YHf3N4 (space group No. 194) was studied in r²SCAN+SOC, where its V/N equals 12.2 Å^3/atom.
Within r²SCAN-L, alpha-Co (space group No. 194) is found to have a V/N of 10.6 Å^3/atom. Experiment gives Co (P63/mmc) a volume of 11.08 Å³/atom (diffraction).